We ran HSE06@PBE on rhombohedral CsLuS2 [R-3m] and found that its computed smallest direct gap is 3.753 eV.
When Li2CuSb [F-43m] (+2% uniaxial strain along [111]) is calculated with GW (G0W0 from PBE), the computed smallest direct gap is 1.270 eV.
We ran PW91 on cubic F2Sr (-1.2% biaxial strain in the (001) plane) and found that its computed smallest direct gap is 7.224 eV.
When tetragonal Al2AsInP2 [I-4m2] (-1.5% biaxial strain in the (001) plane) is calculated with revTPSS, the computed smallest direct gap is 1.873 eV.
We ran DFT-HSE06 on cubic GeHfNi [F-43m] (on the lattice of HfNiSn) and found that its computed smallest direct gap is 1.683 eV and its largest local spin magnetic moment μ_spin is 0.000 μ_B.
When rhombohedral BInPSb [R3m] (+3% biaxial strain in the (0001) plane) is calculated with DFT-PBEsol, the computed smallest direct gap is 0.390 eV.
When half-Heusler CoSnTa is calculated with SCAN, the computed smallest direct gap is 1.770 eV.
When half-Heusler HfNiSn [F-43m] (at 12 GPa) is calculated with PW91, the computed smallest direct gap is 1.095 eV.
We ran DFT-r2SCAN on CdCN2 [R-3m] and found that its computed smallest direct gap is 2.769 eV.
When In0.5Al0.5P (zincblende random alloy, F-43m) is measured, the smallest direct gap is 2.6 eV (film, low-temperature optical absorption). We ran B3LYP on trigonal AlInP2 [P3m1] and found that its computed smallest direct gap is 2.864 eV.
Measurements on unstrained CdZnSe2 (alloy, F-43m) find a band gap of 2.1 eV (experimental value quoted from Adachi's 2009 compilation). We ran HSE06@PBE on CdZnSe2 [P-4m2] (-3% uniaxial strain along [001], other dimensions held) and found that its computed smallest direct gap is 1.864 eV.
We ran DFT-r2SCAN on perovskite CdCsF3 (-1% biaxial strain in the (001) plane) and found that its computed smallest direct gap is 5.330 eV.
Measurements on unstrained MgO (Fm-3m) find a band gap of 7.8 eV. We ran PBE+D3(BJ) on MgO [Fm-3m] (-1.5% biaxial strain in the (001) plane, other dimensions held) and found that its computed smallest direct gap is 5.082 eV.
When β-Li3N (+3% uniaxial strain along [1-100], other dimensions held) is calculated with WC, the computed smallest direct gap is 2.199 eV.
In the lab, unstrained ZnS (2H, P63mc) shows a band gap of 3.91 eV (2 K, gap at Gamma). When wurtzite ZnS [P63mc] (+1.6% biaxial strain in the (0001) plane) is calculated with GW (G0W0 from PBE), the computed smallest direct gap is 3.386 eV.
In experiments on BP (F-43m), the smallest direct gap is 4.25 eV (film, photo- and electroreflectance). When c-BP (+0.5% uniaxial strain along [111]) is calculated with DFT-HSE06, the computed smallest direct gap is 4.282 eV.
When tetragonal CdPbS2 [P-4m2] is calculated with DFT (LDA), the computed smallest direct gap is 1.155 eV.
When tetragonal H4Na2Pt [I4/mmm] (+1% biaxial strain in the (001) plane) is calculated with DFT-r2SCAN, the computed smallest direct gap is 2.615 eV.
We ran DFT-r2SCAN on trigonal AlBPSb [P3m1] and found that its computed smallest direct gap is 1.395 eV.
When half-Heusler TiPtGe [F-43m] (at 12 GPa) is calculated with DFT-PBEsol, the computed smallest direct gap is 1.921 eV.
We ran DFT-HSE06 on antiperovskite IK3O and found that its computed smallest direct gap is 2.341 eV.
Measurements on OZn (wurtzite, P63mc) find a band gap of 3.2 eV. When rock-salt OZn [Fm-3m] is calculated with PBE+U, the computed smallest direct gap is 1.990 eV.
When trigonal AlGa2Sb3 [P3m1] is calculated with GW (G0W0 from PBE), the computed smallest direct gap is 0.854 eV.
We ran WC on Sr3NAs [Pm-3m] and found that its computed smallest direct gap is 0.365 eV.